r2SCAN predicts that MgZn5O6 [P-3m1] (-0.5% uniaxial strain along [0001]) has an energy relative to the unstrained structure of 0.198 meV atom⁻¹ and a σ (uniaxial, tension positive) of -1.311 GPa.
MACE-MPA-0 (machine-learned potential) gives scheelite-type HfSiO4 [I41/a] (+1.2% biaxial strain in the (110) plane) a cell volume per atom of 10.1 A^3/atom. In experiments on unstrained HfSiO4 (I41/amd), the volume is 10.73 Å³/atom (diffraction).